{"formula": "MoTe2", "sg": "P21/m", "case": "sheet, 1 layer", "xc": "DFT-LDA", "remark": "doubtful: it includes the strain energy of another functional's geometry", "energy of formation [eV per atom]": -0.23}
{"formula": "Ge₂BiSbTe₄Se", "sg": "Cm, monoclinic", "xc": "AM05", "remark": "doubtful: it includes the strain energy of another functional's geometry", "energy of mixing from Ge2BiSbTe5 and Ge2BiSbSe5 in the Cm structure [meV/atom]": -0.306}
{"formula": "2H-tantalum disulfide", "expt.": "volume = 19.18 Å³/atom (diffraction)", "xc": "rVV10", "volume [Å³ per atom]": 19.7}
{"formula": "Nb2Se3", "sg": "P21/m", "case": "(010) surface, 3.4 Å film", "xc": "r2SCAN+D3(BJ)-ATM", "ionization potential [eV]": 4.82}